In2Sr (space group P6_3/mmc), +2% uniaxial strain parallel to [1-100] / revTPSS / calculated band gap: 0.00 eV
4H-Si / DFT (PBE) / calculated band gap: 0.60 eV; vs observed: Si (Fd-3m): band gap 1.17 eV (0 K)
Mo3WTe8 (space group Imm2), biaxially strained by -3.6% in the (001) plane / optB88-vdW / calculated band gap: 0.53 eV
SnSSe (space group P3m1), -2.4% biaxial strain in the (0001) plane / PBE0@PBE / calculated band gap: 1.55 eV; vs observed: SnSSe (alloy, P-3m1): band gap 1.59 eV (nanostructure, diffuse reflectance)